Calculated properties

Q: What does SevenNet-l3i5 (machine-learned potential) give for HfZrO4 [Pc] (+1% biaxial strain in the (010) plane)?
A: The volume is 12 Å³ per atom.

Q: What does MACE-MPA-0 (machine-learned potential) give for Hf2Zr2N3 [R3m]?
A: The volume is 14 Å³ per atom.

Q: What does DFT-r2SCAN give for Al2PSb [R3m] (at a pressure of 4 GPa)?
A: The volume is 23 Å³ per atom.

Q: What does DFT-PBEsol give for IrCoCu4Al6 [P2/m]?
A: The volume is 14 Å³ per atom.

Q: What does PET-MAD-S 1.6+D3(BJ) (machine-learned potential) give for BaSrHfTiO6 [Pmmm] (+1% biaxial strain in the (001) plane)?
A: The volume is 13 Å³ per atom.

Task: estimate the SevenNet-0 (machine-learned potential) result for Fe2Pt3 [R-3m] (-1% (0001) biaxial strain).
Answer: volume 14 Å³ per atom

Task: estimate the PET-OMat-S (machine-learned potential) result for TaNb [Cmmm].
Answer: volume 18 Å³ per atom

Task: estimate the DFT-PBE result for CoNiC2O6 [R-3].
Answer: volume 9 Å³ per atom

Q: What does DFT (LDA) give for Be4Se3S [P-43m] (-3% (111) biaxial strain)?
A: The volume is 15 Å³ per atom.

Q: What does PET-OMat-S (machine-learned potential) give for cadmium gallium selenide (CdGa2Se4) [Fmm2]?
A: The volume is 27 Å³ per atom.
When CdGa2Se4 (I-4) is measured, the volume is 25.28 Å³/atom (diffraction).

Task: estimate the MACE-MPA-0 (machine-learned potential) result for Pd4GeSn [P-6m2].
Answer: volume 16 Å³ per atom

Q: What does DFT (LDA) give for MoSTe [P-3m1] (+0.8% (0001) biaxial strain)?
A: The volume is 21 Å³ per atom.

Q: What does DFT-PBEsol give for WC-type vanadium nitride (uniaxial strain ε = +1% along [1-100])?
A: The volume is 8 Å³ per atom.
In the lab, unstrained VN (Fm-3m) shows a volume of 8.79 Å³/atom (diffraction).

Task: estimate the DFT-PBEsol result for Pt2Mo-type VNi2.
Answer: volume 11 Å³ per atom
Experiment gives it a volume of 11.57 Å³/atom (diffraction).

Task: estimate the MACE-MPA-0+D3(BJ) (machine-learned potential) result for barium iodide (BaI2) [P-3m1].
Answer: volume 50 Å³ per atom
In experiments on BaI2 (Pnma), the volume is 42.18 Å³/atom (diffraction).

Task: estimate the MS2 result for Sn2Cu [Fm-3m].
Answer: volume 22 Å³ per atom

Q: What does LAK give for Ta2CoCuSn2 [P3m1]?
A: The volume is 17 Å³ per atom.

Q: What does PET-OMat-S (machine-learned potential) give for Li4AuCuSb2 [R3m] (+3% (0001) biaxial strain)?
A: The volume is 18 Å³ per atom.

Q: What does DFT-PBE give for MgZn2O3 [C222]?
A: The volume is 12 Å³ per atom.

Task: estimate the DFT-PBEsol result for ScInO3 [R3c].
Answer: volume 12 Å³ per atom

Q: What does DFT-PBEsol give for nickel monosilicide (NiSi) [Pmmn] (at a pressure of 12 GPa)?
A: The volume is 11 Å³ per atom.
As measured, NiSi (Pnma) at ambient pressure has a volume of 12.15 Å³/atom (diffraction).

Task: estimate the PBE+D3 result for L12 LiAl3 (uniaxial strain ε = +1.5% along [111]).
Answer: volume 16 Å³ per atom

Task: estimate the PBE+D3(BJ) result for hexagonal gallium(II) sulfide (uniaxial strain ε = -1.5% along [1-100]).
Answer: volume 21 Å³ per atom
Experimentally, unstrained GaS (P63/mmc) has a volume of 21.57 Å³/atom (diffraction).

Task: estimate the DFT-PBEsol result for Cd4ZnSe5 [I-4m2] (uniaxial strain ε = -0.8% along [001]).
Answer: volume 27 Å³ per atom